DFT results

- InGa₂Al₃As₆ [P3m1, trigonal]: r2SCAN meta-GGA average volume per atom 23.7 Å³/atom
- CsScS2 [P63/mmc]: HSE06+BSE lowest direct exciton binding energy 0.579 eV, optical gap (lowest bright exciton) 2.958 eV, n(589 nm) with excitonic effects 2.643
- FeIn₂SnO₆ [R3̄, rhombohedral], spins ferromagnetic: r2SCAN meta-GGA average volume per atom 12.4 Å³/atom
- GaAl5As6 [Pmm2], at 0.5 GPa: HSE06 hybrid DFT calculated minimum direct band gap 2.096 eV
- Zr4GaSiC2 [P-6m2]: SG4 density of states within about 0.2 eV of the Fermi energy 0.344 states/eV per atom
- BaAlBO₃F₂ [P6₃/m, hexagonal], at 12 GPa: RS-DDH calculated minimum direct band gap 10.66 eV [lab value: BaAlBO3F2 (P-62c) at ambient pressure: optical gap = 7.52 eV (UV absorption edge)]
- Ca₂AlNbO₆ [Fm3̄m, cubic], on the lattice of Sr2AlNbO6: HSE06 hybrid DFT calculated minimum direct band gap 4.532 eV, shear modulus (VRH average) 98.97 GPa, Hill-averaged Young's modulus 245.6 GPa, elastic stiffness constant C11 275.7 GPa, elastic stiffness constant C12 98.92 GPa, elastic stiffness constant C44 106.7 GPa
- Ta₂CSeTe [P3m1, trigonal]: BEEF-vdW density of states within about 0.2 eV of the Fermi energy 0.206 states/eV per atom, shear modulus (VRH average) 36.51 GPa, Hill-averaged Young's modulus 86.52 GPa, elastic stiffness constant C11 213.6 GPa, elastic stiffness constant C12 35.18 GPa, elastic stiffness constant C13 7.30 GPa
- ordered Nb₃Al₀.₅Ga₀.₅ [Pm3̄, cubic]: DFT (PBEsol) heat of formation -0.20 eV/atom
- Pb₃Nb₂O₈ [R3̄m, rhombohedral], on the lattice of Ba3Nb2O8: optB88-vdW electron effective mass 1.64 mₑ
- KSmSe₂ [R3̄m, rhombohedral]: DFT (PBEsol) unit-cell parameter a 4.272 Å, c 22.47 Å, crystal density 4.873 g/cm^3, mean nearest-neighbor separation 3.010 Å
- CoAu₅In₂ [Pmm2, orthorhombic]: MACE-MPA-0 (machine-learned potential) shear modulus (VRH average) 18.45 GPa, Hill-averaged Young's modulus 52.38 GPa, Hill-averaged Poisson ratio 0.419, polycrystalline longitudinal sound velocity 3.011 km s⁻¹, transverse sound velocity v_t of the polycrystalline aggregate 1.122 km s⁻¹, Debye temperature (elastic) 144.6 K
- NaCa₂GaO₄ [I4̄2m, tetragonal]: MACE-MPA-0 (machine-learned potential) (remark: doubtful: it relaxed to a cell whose proportions differ from the given one's by over 8%) elastic stiffness constant C44 38.60 GPa, Hill-averaged Poisson ratio 0.339, polycrystalline longitudinal sound velocity 5.335 km s⁻¹, transverse sound velocity v_t of the polycrystalline aggregate 2.635 km s⁻¹, Debye temperature (elastic) 350.1 K
- IrAu₇ [Fm3̄m, cubic]: DFT (PBEsol) average volume per atom 16.8 Å³/atom
- La₂RhGa₄Ge₂ [I4/mmm, tetragonal]: BEEF-vdW density of states within about 0.2 eV of the Fermi energy 0.496 states/eV per atom
- ordered Cd₀.₅Hg₀.₅S [Pmc2₁, orthorhombic]: HSE06 hybrid DFT energy relative to the Pna21 ordering -0.059 meV atom⁻¹
- A15 Mo₃Pt [Pm3̄n, cubic], -1% biaxial strain in the (001) plane: MS1 calculated VBM–CBM gap 0.00 eV [lab value: unstrained Mo3Pt (A15, Pm-3n): band gap = 0 eV (a metal, no gap)]
- C₃H₅I₅NNb [Pna2₁, orthorhombic]: PET-MAD-S 1.6+D3(BJ) (machine-learned potential) lowest Γ-point phonon frequency excluding acoustic modes (imaginary reported as negative) 11.32 cm-1
- Mo3VS2Se6 [P3m1]: r²SCAN+rVV10 calculated VBM–CBM gap 0.00 eV
- LaAuCu2 [R3m]: DFT (PBEsol) heat of formation -0.33 eV/atom
- GeSe (germanium selenide) [P6₃/mmc, hexagonal], at 0.5 GPa: r2SCAN meta-GGA (V − V_0)/V_0 -0.840 %
- Sc6CSb [R-3], on the lattice of Ti6CSb: HISS density of states within about 0.2 eV of the Fermi energy 0.488 states/eV per atom
- Mg₂Hf₇O₁₆ [R3̄, rhombohedral]: r2SCAN meta-GGA heat of formation -3.68 eV/atom
- MoIr₂Co [Ama2, orthorhombic]: PET-OMat-S (machine-learned potential) shear modulus (VRH average) 149.9 GPa, Hill-averaged Young's modulus 381.8 GPa, Hill-averaged Poisson ratio 0.273, polycrystalline longitudinal sound velocity 5.435 km s⁻¹, transverse sound velocity v_t of the polycrystalline aggregate 3.036 km s⁻¹, Debye temperature (elastic) 419.9 K